HISS gives GeMgSb2 [I-42d] a volume of 31 Å³/atom. DFT (r2SCAN) predicts that B3InN4 [P-43m] (3 GPa) has a volume of 8 Å³/atom. DFT (r2SCAN) gives Ga5As4Sb [R3m] a volume of 24 Å³/atom. MACE-MPA-0 (machine-learned potential) predicts that Ca2InSbO6 [C2/m] (-0.8% biaxial strain in the (100) plane) has a volume of 13 Å³/atom. r2SCAN+rVV10 predicts that Ni4Ti [I4/m] has a volume of 11 Å³/atom. HSEsol predicts that Ge2SnS2Te [Cm] has a volume of 23 Å³/atom. r2SCAN+D3(BJ)+SOC gives stannite Cu2CdSnSe4 [I-42m] (+4.5% uniaxial strain along [001]) a volume of 24 Å³/atom. Measurements on unstrained Cu2CdSnSe4 (I-42m) find a volume of 24.26 Å³/atom (diffraction). r2SCAN+rVV10 gives OPb2S [Pmc2_1] a volume of 24 Å³/atom. hybrid DFT (HSE06) predicts that NbRu2Ti [Fm-3m] has a volume of 15 Å³/atom. hybrid DFT (HSE06) predicts that Ba2O6SnTa [P4/mmm] (-0.75% strain applied along the [110] axis) has a volume of 14 Å³/atom. GFN1-xTB (tight binding) gives Ge5SiSn4 [R3m] (1 GPa) a volume of 27 Å³/atom. DFT (r2SCAN) gives BiHfRh [F-43m] a volume of 22 Å³/atom.